compound; symmetry; system; experiment; functional; remark; result
Mo3PtS4Te4; #160; -; -; MACE-MPA-0 (machine-learned potential); -; lowest ω_opt(Γ) (< 0 if imaginary) 58.31 1/cm
Te; #4; -; Te (P3121): volume 33.99 Å³/atom (diffraction); MACE-MPA-0+D3(BJ) (machine-learned potential); -; atomic volume 36 Å^3/atom
LuSc2InN4; P2/m; -; -; r²SCAN; -; calculated smallest valence-to-conduction band gap at the same k-point 1.123 eV
GdRh5Ga; R-3; -; -; PBE+U; -; ΔEf -0.4 eV per atom
C7H8N4Te; #4; -; -; HSE06+D3; -; atomic volume 11 Å^3/atom
LaAg2AlPb; I4mm; I4mm order with 100% unlike pairs; -; GGA-PBEsol; -; atomic volume 23 Å^3/atom
Hf5Se4; #87; -; -; SevenNet-l3i5 (machine-learned potential); -; "C44 42.37 GPa; Poisson's ratio (Voigt–Reuss–Hill average) 0.311; aggregate compressional wave velocity VP 3.542 km s⁻¹; shear sound speed (polycrystalline) 1.856 km s⁻¹; ΘD (elastic) 221.0 K"
ordered PdGe1.5Si0.5; #39; -; -; PET-OMat-S (machine-learned potential); -; bulk modulus B 108 GPa
Cu3AlGa2Te6; #157; -; -; r²SCAN; -; density of states within about 0.4 eV of the Fermi energy 0.219 states/eV per atom
CsRb2I3Br6; #12; -; -; PET-OMAD-S (machine-learned potential); -; ΔEf -1.1 eV per atom
Be2SnPbAs4; I-4; at 4 GPa; -; HSE; -; calculated smallest valence-to-conduction band gap at the same k-point 0.865 eV
LiZnBN2; #119; -; -; DFT-LDA; -; ΘD (elastic) 405.9 K
Ta5Mn4Ni; #123; -; -; BLYP; -; density of states within about 0.2 eV of the Fermi energy 0.618 states/eV per atom
Pb3CdSnTe5; #166; R3m order with 14% unlike pairs; -; PET-MAD-S 1.6 (machine-learned potential); -; bulk modulus B 40 GPa
Co3Ga2SnGe; #15; no spin; -; HSE12s; -; calculated band gap Eg 0.0 eV
KYCl2Br2; #160; -; -; PET-OMat-S (machine-learned potential); without LO-TO splitting; highest phonon wavenumber at q = 0 (without LO–TO splitting) 234 1/cm
C4H6; #12; -2.25% biaxial strain in the (001) plane; -; r²SCAN; doubtful; directionally averaged hole effective mass (harmonic mean) 1.204 m_e
Ba2Ir3O8; #12; +2.4% biaxial strain in the (001) plane, other dimensions held; -; MACE-MPA-0 (machine-learned potential); -; "strain energy 10.53 meV per atom; average in-plane normal stress (+ tensile, − compressive) 4.305 GPa"
Chevrel-phase Mo3Te4; -; -1% uniaxial strain along [0001]; -; HSE; -; "strain energy 0.279 meV per atom; uniaxial normal stress (compression negative) -0.329 GPa"
ZrTi7Au2Ag2; #107; -; -; vdW-DF-cx; -; calculated band gap Eg 0.0 eV
Y5Pb2O12; #12; -; -; GGA-PBEsol; -; atomic volume 14 Å^3/atom
cubic BaTiO3; #221; -0.8% biaxial strain in the (001) plane; unstrained BaTiO3 (Pm-3m): band gap 3.41 eV (thermal gap from high-temperature equilibrium conductivity (above 600 C), conductivity minimum vs PO2); GW (G0W0 from PBE); -; calculated smallest valence-to-conduction band gap at the same k-point 3.181 eV
HfMgTi2Bi2; #107; -; -; r²SCAN; -; bulk modulus B 78 GPa
HfAsO4F; C2/m; -; -; GGA-PBEsol; doubtful; CBM effective mass 0.84 m_e